Calculated properties

compound & symmetry & system & method & remark & result & expt. \\
\hline
GeSi$_{13}$C$_2$ & No. 8 & neutral Si vacancy (VSi) (site 3 of 10), calculated in a cell of 32 atoms & vdW-DF-C09 & - & density of electronic states g(E) within roughly 0.4 eV on either side of the Fermi level 0.152 states/eV per atom & - \\
Rb$_2$TiBr$_4$I$_2$ & No. 12 & (010) face, film thickness 15.0 Å & MS0 & - & E$_{vac}$ − E$_{CBM}$ 4.52 eV & - \\
La2Ru3Fe & R-3m & Ba substituting for La, 1 in 8 & PET-OMat-S (machine-learned potential) & - & substitution energy 2.21 eV & - \\
TaPt5 & C2/m & - & SevenNet-0 (machine-learned potential) & - & average volume per atom 16.0 Å^3/atom & - \\
gadolinium pyrosilicate & No. 14 & (010) face, film thickness 16.5 Å & DFT-HSE06 & - & net magnetization 1.27 μ_B/atom & - \\
BaBi2O6 & P-31m & (10-11) surface, 3.7 Å film & DFT-PBEsol & - & E$_{vac}$ − E$_{CBM}$ 5.25 eV & - \\
Mg12B23C & C2 & middle pair & DFT-PBEsol & - & density of electronic states g(E) within roughly 0.4 eV on either side of the Fermi level 0.214 states/eV per atom & - \\
YSc$_5$P$_6$ & No. 12 & - & DFT-HSE06 & - & density of electronic states g(E) within roughly 0.4 eV on either side of the Fermi level 0.079 states/eV per atom & - \\
MgS$_2$ & No. 205 & (110) face, film thickness 8.6 Å & DFT-HSE06 & - & theoretical band gap 2.98 eV & - \\
Ba2Al4Si3Ge & C222 & Sb substituting for Si (5-fold site), 1 in 9 & r²SCAN-L & doubtful: it includes the strain energy of another functional's geometry & substitution energy -0.11 eV & - \\
AgCuAl$_3$ & No. 107 & - & DFT-PBEsol & without LO-TO splitting & top zone-centre optical mode 264 cm^-1 & - \\
W2MoSe2Te4 & P-6m2 & neutral W-on-Te antisite (site 2 of 2), 36-atom cell & rVV10 & doubtful & cell spin magnetic moment 0.458 μB; largest local magnetic moment (spin contribution) 0.089 μB & - \\
Ca$_5$ZnO$_6$ & No. 12 & - & DFT-PBEsol & without LO-TO splitting & top zone-centre optical mode 486 cm^-1 & - \\
Sr$_2$AgCu$_3$Sb$_4$ & No. 115 & neutral Cu-on-Sb antisite (CuSb) (site 3 of 3), 40 atoms per supercell, pure elements as reference & PET-MAD-S 1.6 (machine-learned potential) & - & energy of formation 1.93 eV & - \\
W7Cr6 & R-3m & (10-11) surface, 12.4 Å film & HISS & - & density of electronic states g(E) within roughly 0.2 eV on either side of the Fermi level 0.638 states/eV per atom & - \\
HfTi$_2$AlN & No. 63 & (110) face, film thickness 11.9 Å & DFT-PBEsol & - & surface energy σ 2.54 J m⁻² & - \\
CeRh3B & Pm-3m & - & DFT-HSE06 & - & theoretical band gap 0.00 eV & band gap 0 eV (a metal, no gap) \\
Sb2Se2S & - & sheet & DFT-PBEsol & - & conduction-band effective mass 0.15 m_e & - \\
YPo & No. 225 & neutral Y vacancy (VY), calculated in a cell of 32 atoms & r²SCAN+SOC & - & density of electronic states g(E) within roughly 0.4 eV on either side of the Fermi level 0.617 states/eV per atom & - \\
Mn$_7$VB$_8$ & No. 9 & two solute atoms far from each other & SOGGA & - & density of electronic states g(E) within roughly 0.4 eV on either side of the Fermi level 0.700 states/eV per atom; DOS spin polarization near E$_F$ 25.53 %; cell spin magnetic moment 22.3 μB; largest local magnetic moment (spin contribution) 1.757 μB & - \\
Y$_{12}$Ni$_6$Sn & No. 204 & Ag at the Ni position (AgNi), on 1 of 12 sublattice sites & r²SCAN+rVV10 & - & substitution energy 0.50 eV & - \\
CuSbSnS$_4$ & No. 74 & neutral S self-interstitial ($\mathrm{S_{i}}$), calculated in a cell of 28 atoms & r²SCAN+rVV10+SOC & - & density of electronic states g(E) within roughly 0.4 eV on either side of the Fermi level 0.108 states/eV per atom & - \\
Ca$_2$Cu$_3$Zn & No. 194 & (10-10) face, film thickness 13.8 Å & DFT-PBEsol & - & workfunction 2.64 eV & - \\
Ti$_2$MnPt$_2$PdAl$_2$ & No. 115 & neutral Al vacancy (VAl), calculated in a cell of 32 atoms & DFT-PBEsol & - & average nearest-neighbor outward relaxation at the defect site -0.039 Å; maximum host-atom displacement 0.164 Å & - \\